Ga3In4As4Sb3 (R3m), +1% (0001) biaxial strain by DFT-r2SCAN -> strain component in the direction normal to (0001) -0.517 %
AuAgS4 (P2/c) by DFT-HSE06 -> d_min(S–first shell) 2.038 Å, distance from sulfur to the furthest atom in its first coordination sphere 2.038 Å
KAuCdSe2 (P2/c) by N12-SX -> calculated Eg 2.58 eV
HfCrRuAl (F-43m) by DFT-PBEsol (remark: without LO-TO splitting) -> highest-frequency Γ mode without LO–TO splitting 305 1/cm
NbMo (Pm-3m), uniaxial [110] strain of -2% by DFT-PBEsol -> calculated density 9.699 g/cc, mean nearest-neighbor separation 2.731 Å, d_min(Nb–first shell) 2.731 Å, distance from niobium to the furthest atom in its first coordination sphere 2.788 Å, strain averaged over the two transverse directions 0.722 %
Zr3Rh2Pt (P4/mmm) by DFT-r2SCAN -> ΔEf -0.86 eV per atom
NaYbO2 (R-3m) by DFT-HSE06 (remark: 4f levels left out) -> calculated Eg 5.88 eV [measured: band gap 4.5 eV (optical absorption)]
InAlS2 (I-42d) by DFT-HSE06 -> calculated minimum direct band gap 2.432 eV
SrTiH4 (R-3m) by PET-MAD-S 1.6 (machine-learned potential) -> lowest ω_opt(Γ) (< 0 if imaginary) 145.4 1/cm
O3-LiCrO2, uniaxial [0001] strain of +0.8% by DFT-r2SCAN (remark: not the ground state) -> magnetic moment 0.75 μB per atom
Hf8Ru3Au (P4/mmm) by DFT-HSE06 -> calculated Eg 0.00 eV
Bi2Ir2O7 pyrochlore, -1.5% (111) biaxial strain by PET-OMAD-S (machine-learned potential) -> cell volume per atom 12.2 A^3/atom